DFT results

PbSnTeSe (space group R3m, rhombohedral) was studied in QSGW with the vertex, where its Eg (QSGW with vertex corrections) equals 0.45 eV and its smallest direct gap in vertex-corrected quasiparticle self-consistent GW equals 0.49 eV.

Y2GaGe (space group P2_1/m, monoclinic) was studied in r2SCAN meta-GGA (remark: the magnetic order is undecided), where its maximum atomic magnetic moment μ_max equals 0.08 μ_B, its spontaneous magnetization equals 0.06 T, its absolute value of the spin polarization at EF equals 16 % and its energy by which FM order is favored over the best competing order equals 2 meV per magnetic atom.

Within G0W0 from r2SCAN, TeSeO4 (space group Ima2) (start: r²SCAN) is found to have a smallest direct quasiparticle gap from G0W0 on top of r2SCAN of 5.13 eV and an Eg,dir − Eg (G0W0 on r2SCAN) of 0.12 eV.

Within r2SCAN meta-GGA, a (010) slab of Cu2CdGeSe3S (space group Cm, monoclinic) (remark: on (010), next to Cu) is found to have a r2SCAN E_act for H2_ads dissociation of 0.70 eV, a dissociative adsorption barrier of gas-phase H2 (r2SCAN) of 0.617 eV and a r2SCAN saddle-point energy for H2 dissociation of 0.62 eV.

Sc2CuGa3 (space group Pmm2) was studied in r2SCAN meta-GGA, where its ΔEf equals -0.6 eV/atom.

Within r2SCANh, Zn8Al15CrO32 (space group R-3m, rhombohedral) is found to have a volume per atom of 9 Å^3/atom.

Within r2SCAN+rVV10, Tl4HgI6 (space group P4/mnc) is found to have a volume per atom of 37 Å^3/atom. In experiments on Tl4HgI6 (P4/mnc), the volume is 37.56 Å³/atom (diffraction).

CuGaSnSe4 (space group I-4, tetragonal) was studied in r2SCAN meta-GGA, where its total magnetic moment per atom equals 0.0 μB/atom.

tricobalt phosphide (space group I-4, tetragonal) was studied in r2SCAN meta-GGA, where its shear modulus G equals 77 GPa and its elastic modulus equals 206 GPa.

A (001) slab of TlLaTe4 (space group P4/nbm, tetragonal) (atoms: as cut) was studied in band alignment in G0W0 (on r2SCAN's bands), where its E_vac − E_VBM at the G0W0 level equals 3.87 eV and its electron affinity from one-shot GW equals 3.00 eV.

The (11-21) surface of ZrCoSn (space group P-62m) was studied in RPBE, where its ΔE_H (RPBE) equals -0.92 eV, its energy of adsorption of OH (GGA-RPBE) equals -1.39 eV and its RPBE adsorption energy of H relative to that of OH equals 0.47 eV.

Within r2SCAN meta-GGA, a (121) slab of Nd3Cu4Ge4 (space group Immm, orthorhombic) is found to have a surface formation energy of 1.2 J/m^2.

Within HSE06 hybrid DFT, LaGaTe2 (space group P21/m) is found to have a calculated band-gap energy of 1.6 eV.

Within r2SCAN meta-GGA, inverse Heusler Fe2CoSi is found to have a shear modulus G of 112 GPa and an elastic modulus of 287 GPa.

Within r2SCAN meta-GGA, NaBa2Cu3S5 (space group C2/m) is found to have a total magnetic moment per atom of 0.0 μB/atom.

Within r2SCAN meta-GGA, the (331) surface of fluorite-type PtSn2 (space group Fm-3m) is found to have a surface formation energy of 0.7 J/m^2.

A (0001) slab of chromium germanium carbide MAX phase was studied in r2SCAN meta-GGA, where its surface formation energy equals 1.8 J/m^2.

Within HSEsol, Ca5Pb2GaBr16 (space group Cm, monoclinic) is found to have a total magnetic moment per atom of 0.0 μB/atom.

Within r2SCAN meta-GGA, Hf2Ti3N4 (space group P-3m1, trigonal) is found to have a ΔEf of -1.7 eV/atom.

Ag2CdSnS4 (space group I-42m) was studied in r2SCAN+rVV10, where its E_surf of the energetically most favourable (001) termination equals 0.392 J/m^2.

Within r2SCAN meta-GGA, a (0001) slab of D019 Co3Pt (remark: on (0001), C next to Co and Pt, O to Co, at a higher saddle than the lowest, with the bond at 1.68 Å) is found to have a r2SCAN saddle-point energy for CO2 dissociation of 0.30 eV.

Hf2AlC MAX phase (space group P63/mmc) was studied in r2SCAN meta-GGA, where its ρ equals 9.93 g/cm³, its formation energy ΔEcp relative to the most competing phases equals 22 meV per atom and its N(EF) equals 0.27 per eV per atom. In the lab, Hf2AlC (P63/mmc) shows a density of 9.94 g/cm³ (theoretical density from lattice parameters).

Within r2SCAN meta-GGA, ZrPt2In7 (space group I4/mmm, tetragonal) is found to have a volume per atom of 22 Å^3/atom.

Within r2SCAN meta-GGA, Pd3Tl2Se2 (space group R-3m) is found to have a ΔEf of -0.4 eV/atom.

Sr2TaO4 (space group I4/mmm) was studied in r2SCAN meta-GGA, where its ρ equals 6.85 g/cm³, its formation energy ΔEcp relative to the most competing phases equals 88 meV per atom, its cohesive energy equals 6.34 eV/atom and its N(EF) equals 0.26 per eV per atom.

Within r2SCAN+U, Li4Mn3O7 (space group P-1, triclinic) (remark: the magnetic order is undecided) is found to have a maximum atomic magnetic moment μ_max of 3.29 μ_B, a spontaneous magnetization of 0.28 T and an energy by which FM order is favored over the best competing order of -33 meV per magnetic atom.

LaNi2Ga3 (space group P6/mmm, hexagonal) was studied in r2SCAN meta-GGA, where its ρ equals 7.83 g/cm³, its formation energy ΔEcp relative to the most competing phases equals 44 meV per atom, its cohesive energy equals 4.19 eV/atom and its N(EF) equals 0.54 per eV per atom.

Cr3B2 (space group P4/mbm) was studied in DFT (PBEsol), where its shear modulus G equals 217 GPa and its elastic modulus equals 531 GPa.

melilite-type Nd2Be2SiO7 was studied in r2SCAN meta-GGA, where its hole polaron level above the VBM equals 1.80 eV and its STH binding energy equals 0.633 eV.

La3Ga (space group Pm-3m, cubic) was studied in r2SCAN meta-GGA, where its ρ equals 6.72 g/cm³, its formation energy ΔEcp relative to the most competing phases equals 72 meV per atom, its cohesive energy equals 3.97 eV/atom and its N(EF) equals 1.40 per eV per atom.

Mg2In6Sn (space group P-1) was studied in r2SCAN+rVV10, where its elongation ratio of the Wulff shape equals 1.07, its flatness of the Wulff construction equals 1.04, its fraction of the Wulff shape covered by the predominant {hkl} family equals 20 %, its Wulff-averaged surface energy equals 0.59 J/m^2, its 5 nm particle formation energy equals 0.069 eV/atom and its sphericity of the equilibrium crystal shape equals 0.93.

Within r2SCAN meta-GGA, face-centered cubic lanthanum is found to have a volume per atom of 37 Å^3/atom. Experimentally, La (Fm-3m) has a volume of 37.03 Å³/atom (diffraction).